Formula	Symmetry	Case	Method	Remark	Result	expt.
Au2AgPd7Sn2	Cm	-	HSE06	doubtful: it includes the strain energy of another functional's geometry	formation energy per atom -0.39 eV atom⁻¹	-
NbTaCu2Al4	C2	-	r²SCAN+SOC	doubtful: it includes the strain energy of another functional's geometry	formation energy per atom -0.15 eV atom⁻¹	-
Au6Pt5	Immm	-	AM05	-	DOS near E_F (about ±0.4 eV) 0.799 states/eV per atom	-
Sr4AuIn3	Pmm2	-	r²SCAN	-	K_0 30 GPa	-
cubic perovskite BaNbO3	Pm-3m	-	vdW-DF3-opt2	-	DOS near E_F (about ±0.2 eV) 0.255 states/eV per atom	-
NbSnTe4	C2/m	-	LDA	-	DOS near E_F (about ±0.2 eV) 0.435 states/eV per atom	-
AgLi2IrH6	P-3m1	(0001)-plane biaxial strain: +1%, cell clamped out of plane	LDA	-	calculated E_g^dir 2.518 eV	-
LiAg2	Fd-3m	-	PBEsol	-	K_0 66 GPa	-
InAl5As3P3	P3m1	-0.75% strain applied along the [11-20] axis	PBEsol	doubtful	electron effective mass 0.33 mₑ	-
LiZrCoPb	P4/nmm	-	HSE12	-	calculated energy gap 0.00 eV	-
Mg4ZnS5	R-3m	-	MN15	-	onset energy of strong light absorption (abs. coeff. 10/μm) 6.664 eV; power reflection coefficient at 589 nm 13.43 %; n at 589 nm 2.157; extinction coefficient k at 589 nm 0.000; n at 193 nm 2.897; extinction coefficient k at 193 nm 0.047	-
chalcopyrite AgGaSe2	I-42d	strained +3.38% in shear between [001] and [110]	PBEsol	-	median photon energy of the optical transitions 3.749 eV; strain energy 2.032 meV/atom; τ_shear 0.796 GPa	-
SiCl4	I-43m	1 GPa	HSE06+D3	-	calculated energy gap 7.20 eV	-
TaTiW2	Pm-3m	-	LDA	doubtful: it includes the strain energy of another functional's geometry	total energy with respect to the Fm-3m-ordered phase 12.57 meV/atom	-
CaAgBi	P6_3mc	2 GPa	HSE06	-	calculated energy gap 0.22 eV	-
HgIn4As4Se	R3m	-	PET-OMat-S+D3(BJ) (machine-learned potential)	-	average volume per atom 28.8 Å³/atom	-
CuMoF6	R-3	-	r²SCAN	-	ρ 4.481 g/cm3; mean nearest-neighbor separation 1.951 Å; a 4.979 Å; c lattice constant 14.16 Å; mean Mo-site bond distance (CN = 6) 1.935 Å	-
Zr4MoCN4	Imm2	-	PBEsol	-	ρ 7.593 g/cm3; mean nearest-neighbor separation 2.223 Å; a 3.182 Å; lattice parameter b 4.544 Å; c lattice constant 16.00 Å; mean Mo-site bond distance (CN = 6) 2.249 Å	-
In2ZrCl6	P-31m	-	vdW-DF-cx	-	directionally averaged hole effective mass (harmonic mean) 0.533 mₑ; C11 32.54 GPa; C12 27.82 GPa; C13 8.03 GPa; C33 27.09 GPa	-
Cs2LiRhF6	Fm-3m	-	TPSSh	-	calculated energy gap 3.48 eV	-
GaBPAs	R3m	-	BEEF-vdW	-	C13 35.45 GPa; C33 230.6 GPa; C44 62.73 GPa; Poisson's ratio (Voigt–Reuss–Hill average) 0.194; theoretical Vickers hardness (H_v, empirical model) 10.59 GPa; longitudinal acoustic velocity (polycrystalline average) 6.463 km s⁻¹	-
WMo2S2Se4	Cm	-	LDA	-	calculated energy gap 0.91 eV	-
WO3	P6/mmm	cell parameters taken from UO3	r²SCAN	-	DOS near E_F (about ±0.2 eV) 0.125 states/eV per atom	-
wurtzite-stannite Cu2CdGeS4	Pmn2_1	-	LDA	-	calculated energy gap 0.38 eV	band gap = 2.05 eV (orthorhombic wurtzite-like, quoted from earlier experiment)
W2CoNi2Si4	P3m1	-	r²SCAN	-	formation energy per atom 0.00 eV atom⁻¹	-
Al5S6	C2/m	-	r²SCAN	-	DOS near E_F (about ±0.4 eV) 0.229 states/eV per atom	-
Co7Ir	I4/mmm	-	r²SCAN	doubtful: it includes the strain energy of another functional's geometry	formation energy per atom 0.01 eV atom⁻¹	-
MoCrSb4	Cm	(001) in-plane biaxial strain of +2.4%	r²SCAN	-	total magnetic moment per atom 0.00 μB per atom	-
BePb3S4	I-42m	-	GLLB-SC	-	electron effective mass 0.94 mₑ	-
Pb2Cu2ZnO2S2	I4/mmm	-	MACE-MPA-0 (machine-learned potential)	-	formation energy per atom -0.69 eV atom⁻¹	-
Ti2GaC	R3m	-1% uniaxial strain along [1-100]	HISS+SOC	-	DOS near E_F (about ±0.2 eV) 0.215 states/eV per atom; average electron speed at the Fermi level 6.226 10⁵ m/s	-
MgAl2PbO6	R3	-	mBJ	-	calculated E_g^dir 2.611 eV	-